Computed values

[hybrid DFT (HSE06)] SnNa2Se3 (P2_1/c): calculated direct band gap = 2.30 eV
[r2SCAN+rVV10] RbHoP2O7 (P21/c) (remark: 4f moments left out): magnetization M = 0.0 Bohr magnetons per atom
[DFT (r2SCAN)] NbZrC2 (R-3m), Be in an interstitial position (Be_i): binding energy of an extra beryllium atom to the host lattice = -2.23 eV, change in cell volume induced by one extra beryllium atom = 8.3 Å^3, Δμ_tot of the cell upon incorporation of a single Be atom = 0.00 Bohr magnetons
[r2SCAN+rVV10] In2HgSe3 (C2/m): volumetric mass density = 5.90 g cm⁻³, ΔE vs. competing phases = 55 meV per atom, cohesion energy = 2.85 eV atom⁻¹
[DFT (r2SCAN)] Co3Y2Ge5 (Ibam): volumetric mass density = 7.40 g cm⁻³, ΔE vs. competing phases = 0 meV per atom, cohesion energy = 4.71 eV atom⁻¹, density of states at the Fermi level = 0.47 per eV per atom
[the Bethe-Salpeter equation (on r2SCAN's bands)] CdLi2GeS4 (Pmn2_1): Eb^BSE (lowest singlet exciton) = 0.214 eV, energy offset ΔE of the lowest optically bright exciton from the lowest singlet state = 0.000 meV, energy of the first non-dark singlet exciton relative to the lowest singlet = 0.000 meV, first bright exciton's total oscillator strength = 0.66 per nm³, oscillator strength of the first bright exciton along its strongest polarization direction = 2.0 per nm³
[DFT (r2SCAN)] Rh2Mg3Li (P-3m1), (11-20) surface: surface energy = 1.3 J m⁻²
[DFT (r2SCAN)] BiLiSi2O6 (C2/c): bulk elastic modulus = 78 GPa
[r2SCAN (on a learned potential's structures, which DFT didn't relax again where its forces were small, with any size correction from that potential's own relaxations)] Ir6Ba7O19 (C2/m) (remark: here with no correction for the supercell's size): Em(V_O) along the lowest-barrier path = 1.84 eV
[DFT (r2SCAN)] TaIr2Zn (I4/mmm): G = 113 GPa, Young modulus = 297 GPa
[r2SCAN, against HSE06's band edges] AlY3O6 (Cmc2_1), Cl in an interstitial position (Cl_i): depth of the donor charge transition level from the CBM = 4.11 eV, acceptor level position above Ev = 1.97 eV, ionization energy of the deepest defect level, measured from the nearer band edge = 1.97 eV
[DFT (r2SCAN)] TiGeO4 (Cmmm): separation between the self-trapped electron level and the bottom of the conduction band = 0.61 eV, stabilization energy due to electron self-trapping = 0.02 eV, electron self-trapping energy at a metal or metalloid site = 0.02 eV
[DFT (r2SCAN)] Sn2Rh3Fe3 (Pmmm): G = 57 GPa, Young modulus = 153 GPa
[DFT (r2SCAN)] GaV4C2 (Cmcm): heat of formation = -0.5 eV atom⁻¹
[DFT (r2SCAN)] AlCuSeS (I2_12_12_1): heat of formation = -0.9 eV atom⁻¹
[hybrid DFT (HSE06)] Na2GeSe3 (P2_1/c): calculated electronic band gap = 2.7 eV; vs observed: band gap = 2.6 eV (absorption edge in optical transmission)